{"compound": "LaSeBr", "space_group": "Pnma", "system": "S substituting for Br, 12.5% S", "method": "PBE", "lattice parameter a [Å]": 7.846, "b [Å]": 4.506, "lattice constant c [Å]": 9.415, "⟨dNN⟩ (dopant site, 12-fold coordination) [Å]": 3.371, "change in average atomic volume [%]": -1.608}
{"compound": "ScGe2NbO8", "space_group": "I-4", "method": "PBE", "calculated max. energy gap near EF [eV]": 2.989, "calculated energy of the lowest unoccupied state relative to the highest occupied state [eV]": 2.989}
{"compound": "InGaAlSb3", "space_group": "P1", "system": "neutral Ga-on-In antisite (site 2 of 2), 24-atom cell", "method": "PBEsol", "average outward movement of the atoms coordinating the defect site [Å]": -0.121, "max. displacement of host atoms [Å]": 0.134}
{"compound": "ordered MgS0.5Te0.5(010) slab", "space_group": "Cm", "system": "10.8 Å film", "method": "PW91", "ionisation energy [eV]": 5.73}
{"compound": "gamma-LiBO2(110) slab", "system": "8.9 Å film", "method": "rSCAN", "CBM depth below vacuum [eV]": 0.66}
{"compound": "ordered In0.5Al1.5O3", "space_group": "R3", "system": "neutral vacant aluminum site (site 1 of 3), 40-atom cell", "method": "PBE+D3", "net spin magnetic moment per cell [Bohr magnetons]": 3, "largest single-site spin moment (m_max) [Bohr magnetons]": 0.355}
{"compound": "wurtzite InAs(10-10) slab", "space_group": "P6_3mc", "system": "14.9 Å film", "method": "LDA", "calculated energy gap [eV]": 0.35, "experiment": "InAs (wurtzite, P63mc): band gap = 0.44 eV (nanostructure, 300 K, polarized photocurrent spectroscopy)"}
{"compound": "HfSnSe4", "space_group": "P2/m", "method": "PBE+D3(BJ)", "lattice parameter a [Å]": 6.012, "b [Å]": 3.752, "lattice constant c [Å]": 6.690, "calculated density [g cm⁻³]": 6.749, "mean nearest-neighbour (NN) spacing [Å]": 2.686, "conventional unit-cell parameter β [°]": 91.52}
{"compound": "AgInCuSn(100) slab", "space_group": "Pmn2_1", "system": "4.1 Å film", "method": "LDA", "E_vac − EF [eV]": 4.55}
{"compound": "TaNbO5", "space_group": "Pmn2_1", "method": "r2SCAN+D3(BJ)", "remark": "doubtful: it includes the strain energy of another functional's geometry", "ΔEf [eV atom⁻¹]": -2.97}
{"compound": "B33 HfNi(001) slab", "space_group": "Cmcm", "system": "10.2 Å film", "method": "PBE", "E_vac − EF [eV]": 4.02}
{"compound": "RhCo(10-10) slab", "space_group": "R-3m", "system": "5.3 Å film", "method": "PBEsol", "surface energy γ [J m⁻²]": 2.63}
{"compound": "CdZnSeTe", "space_group": "Cm", "system": "neutral Zn-on-Cd antisite (site 2 of 3), 24-atom cell", "method": "HSE06@PBE", "calculated max. energy gap near EF [eV]": 0.827, "calculated energy of the lowest unoccupied state relative to the highest occupied state [eV]": 0.827}
{"compound": "Ca3WO6", "space_group": "P2_1/c", "system": "chlorine-for-oxygen substitution (site 3 of 3), 8.33% Cl", "method": "HSE06", "calculated max. energy gap near EF [eV]": 2.810, "calculated energy of the lowest unoccupied state relative to the highest occupied state [eV]": 1.181, "net spin magnetic moment per cell [Bohr magnetons]": 1, "largest single-site spin moment (m_max) [Bohr magnetons]": 0.400, "experiment": "undoped Ca3WO6 (P21/c): band gap = 3.6 eV (powder, diffuse reflectance)"}
{"compound": "Si2CGe(11-20) slab", "space_group": "P3m1", "system": "3.5 Å film", "method": "PBE", "mean nearest-neighbour (NN) spacing [Å]": 1.939, "slab thickness d between the centres of the outermost atoms [Å]": 2.891, "separation of the closest pair of atoms [Å]": 1.783}
{"compound": "FeMnSSe(11-20) slab", "space_group": "R3m", "system": "3.5 Å film", "method": "PBEsol", "remark": "doubtful", "near-Fermi-level density of states (DOS, window half-width ≈ 0.2 eV) [states/eV per atom]": 0.706, "spin polarisation near the Fermi level [%]": -33.35}